DFT results

compound & symmetry & system & functional & remark & result & expt. \\
\hline
silver diphosphide & No. 14 & - & r²SCAN & - & shear modulus 29 GPa; Young's modulus 78 GPa & - \\
Ag$_{3}$GeTe$_{4}$ & No. 121 & - & r2SCAN+rVV10 & - & density 6.17 g/cm³; energy above competing phases 26 meV/atom; cohesive energy 2.99 eV/atom; states at Fermi level 0.59 per eV per atom & - \\
Ti$_{6}$PtIn (111) & No. 225 & - & r²SCAN & - & surface energy 1.75 J/m² & - \\
Ba2CuO2Cl & R-3m & - & r2SCAN+rVV10 & - & density 4.56 g/cm³; energy above competing phases -11 meV/atom; cohesive energy 4.98 eV/atom & - \\
CuZnP$_{4}$O$_{12}$ & No. 15 & - & r2SCAN+U & - & formation energy -2.19 eV per atom & - \\
CaIr$_{3}$Ga$_{2}$ & No. 191 & - & r²SCAN & - & bulk modulus 174 GPa & - \\
CoAlSi (010) & No. 11 & no spin & r²SCAN & - & surface energy 1.70 J/m² & - \\
Cu$_{2}$SnSe$_{2}$S (100) & No. 36 & - & r²SCAN & - & surface energy 0.21 J/m² & - \\
Li$_{3}$FeCr$_{2}$O$_{6}$ & No. 12 & - & r2SCAN+U & - & formation energy -2.25 eV per atom & - \\
KInSe$_{2}$ & No. 140 & - & r²SCAN & - & density 4.49 g/cm³; energy above competing phases -75 meV/atom; cohesive energy 3.19 eV/atom & - \\
ScAsTe & No. 62 & light: sun, lifetime: 10, gap: HSE06, bands: semilocal & a photovoltaic cell's simulation (drift-diffusion, with HSE06's gap and AMSET on r2SCAN's bands) & - & cell efficiency in sunlight 0.5 %; open-circuit voltage in sunlight 0.03 V; short-circuit current per watt in sunlight 540 mA/W; fill factor in sunlight 30 % & - \\
Mg3RuO6 & R-3 & - & r²SCAN & - & density 4.20 g/cm³; energy above competing phases 59 meV/atom; cohesive energy 4.96 eV/atom; states at Fermi level 0.31 per eV per atom & - \\
K$_{3}$FeO$_{3}$ & No. 12 & - & r2SCAN+U & - & computed band gap 2.69 eV & - \\
MnFe$_{3}$Si$_{8}$ & No. 123 & - & r²SCAN & the magnetic order is undecided & largest atomic moment 0.72 μB; magnetisation 0.09 T; size of the spin polarisation at Fermi level 8 %; lead of parallel spins over the best other order 7 meV per magnetic atom & - \\
PbCdF$_{6}$ & No. 148 & - & HSE06 & - & computed least direct gap 4.30 eV & - \\
ScNi$_{4}$Si (201) & No. 65 & no spin & r²SCAN & - & surface energy 2.17 J/m² & - \\
MgCd$_{3}$Te$_{4}$ (001) & No. 38 & - & r2SCAN+rVV10 & - & surface energy 0.46 J/m² & - \\
Co$_{4}$Ga$_{3}$Ge & No. 229 & - & r²SCAN & - & volume 11.7 Å³ per atom & - \\
AlSiTe & No. 166 & - & G0W0@r2SCAN & - & computed excess of the least direct gap over the band gap by G0W0, before the exciton 0.27 eV & - \\
Mg$_{2}$ZnTe$_{3}$ & No. 36 & start: HSE06 & derived from G0W0@HSE06 & - & widening of HSE06's gap by G0W0 0.71 eV & - \\
ZrTaN$_{3}$ & No. 62 & double counting: following, bands: pbesol, kelvin: 600 & PBEsol+DMFT at 600 K & - & magnetic ions' share of the states at the poorer edge of the gap by DMFT, taken as 0 if there is no gap or a wide band sets it 0.00 % & - \\
SmAgF4 & P-6 & - & r²SCAN & 4f levels left out & computed least direct gap 3.24 eV & - \\
Hf$_{15}$SiO$_{32}$ & No. 1 & gap: HSE06, wavelength: 589, thickness: 500 & r²SCAN & - & computed Kane energy of the transition across the least direct gap 0.11 eV & - \\
Cs$_{2}$AsTe$_{3}$ & No. 14 & - & HSE06 & - & computed band gap 1.57 eV & - \\
CsLiSO$_{3}$·2H$_{2}$O & No. 8 & - & HSE06 & - & computed band gap 6.05 eV & - \\
ZrNb$_{3}$C$_{4}$ & No. 166 & compare: mixture & LDA against the same mixture relaxed again & - & energy in LDA above the mixture of its competing phases 9 meV per atom & - \\
X2-yttrium orthosilicate & No. 15 & - & PBE0 & - & volume 13.4 Å³ per atom & volume = 13.32 Å³/atom (diffraction) \\
Sr$_{2}$CoN$_{2}$ (110) & No. 139 & - & r²SCAN & - & surface energy 0.62 J/m² & - \\
CaY2Te4 & P2/m & - & r2SCAN+rVV10 & - & formation energy -1.74 eV per atom & - \\
ThRuSi$_{2}$ & No. 11 & - & derived from the RPA on the volume (on r2SCAN's orbitals) & - & mass of Th per volume by the RPA 5.22 g/cm³ & - \\
In$_{4}$SnO$_{7}$ & No. 31 & - & r²SCAN & - & volume 17.9 Å³ per atom & - \\
Fe7Co4Ga & P-1 & - & r²SCAN & - & bulk modulus 183 GPa & - \\